HSE06 hybrid DFT run on CaZrGeO5 in P-1, No. 2 finished: volume = 13.3 Å³/atom
r2SCAN0 run on Sr2Al6O11 in Pnnm, No. 58 finished: volume = 11.7 Å³/atom [measured: volume = 11.84 Å³/atom (diffraction)]
r2SCAN meta-GGA run on Cu2TiAl in Fm-3m, No. 225 finished: volume = 13.4 Å³/atom [measured: volume = 13.66 Å³/atom (diffraction)]
r2SCAN+rVV10 run on K2GeP2 in Ibam finished: volume = 27.9 Å³/atom
r2SCAN meta-GGA run on monoclinic Li2ZrO3 in C2/c finished: volume = 10.1 Å³/atom
r2SCAN meta-GGA run on BaTeO4 in Pbcn, No. 60 finished: volume = 17.2 Å³/atom [measured: BaTeO4 (P21/c): volume = 16.71 Å³/atom (295 K, diffraction)]
r2SCAN meta-GGA run on Mn5Co3 in Cmmm, No. 65 finished: volume = 12.2 Å³/atom
r2SCAN meta-GGA run on LaP2 in Cc, No. 9 finished: volume = 23.3 Å³/atom [measured: volume = 22.77 Å³/atom (diffraction)]
r2SCAN meta-GGA run on MgHgZn2O4 in I-42m finished: volume = 13.1 Å³/atom
r2SCAN meta-GGA run on Ag2InGaO4 in R-3m, No. 166 finished: volume = 13.3 Å³/atom
r2SCAN+rVV10 run on Y2O2(O2) in C2/m finished: volume = 12.8 Å³/atom [measured: Y2O2(O2) (P21/c): volume = 17.16 Å³/atom (diffraction)]
HSE06 hybrid DFT run on YAlCO in P63mc, No. 186 finished: volume = 13.3 Å³/atom